Simulation summary

[PBE+D3] pyrochlore In2Ge2O7, +2.4% uniaxial deformation along [111]: theoretical E_g = 0.94 eV [measured: unstrained In2Ge2O7 (C2/m): band gap = 4.43 eV]
[DFT (PBEsol)] Nb7Co6 mu phase, [0001] axis strained by +1%, remaining dimensions unchanged: theoretical E_g = 0.00 eV
[PBE0@PBE] LaYAl2O6 (I-42m): theoretical E_g = 6.15 eV
[PBEsol0] Pb2ZrTiO6 (Pmm2), biaxially strained by +3.6% in the (001) plane: theoretical E_g = 4.33 eV
[DFT (PBE)] Ge2STe (R3m), biaxially strained by +1% in the (10-10) plane: theoretical E_g = 0.40 eV
[PW91] HfN (Fm-3m), using the InN cell parameters: theoretical E_g = 0.00 eV [measured: unstrained HfN (Fm-3m): band gap = 0 eV (a metal, no gap)]
[DFT (PBE)] ZnAl4 (Ccce): theoretical E_g = 0.00 eV
[HSE06@PBE] GeSiO4 (Cc), biaxially strained by -2.4% in the (001) plane: theoretical E_g = 6.31 eV
[r2SCAN+rVV10] SnGeTe2 (Pmn2_1) (remark: doubtful: so small a gap may close between the k-points): theoretical E_g = 0.04 eV
[HSE06@PBE] NaSrIn3P4 (P-43m): theoretical E_g = 0.95 eV
[DFT (PBE)] 6H-SiC (P6_3mc), biaxially strained by +0.5% in the (0001) plane: theoretical E_g = 2.03 eV [measured: unstrained SiC (6H, P63mc): band gap = 3.0 eV (300 K)]
[DFT (PBE)] KInTi2O6 (I-42m), under 4 GPa pressure: theoretical E_g = 1.82 eV
[DFT (PBE)] Janus SnSSe: theoretical E_g = 0.70 eV [measured: SnSSe (alloy, P-3m1): band gap = 1.59 eV (nanostructure, diffuse reflectance)]
[TPSS] 4H-ZnS, +3.6% equibiaxial strain in (0001), other strain components zero: theoretical E_g = 1.92 eV [measured: unstrained ZnS (4H, P63mc): band gap = 3.85 eV]
[hybrid DFT (HSE06)] Ge7Si (P3m1), +2% biaxial strain in the (0001) plane (remark: doubtful: the step to a band edge, which was taken from another method's bands, may not hold here): theoretical E_g = 0.00 eV
[DFT (r2SCAN)] spinel ZnGa2O4 (Fd-3m): theoretical E_g = 3.17 eV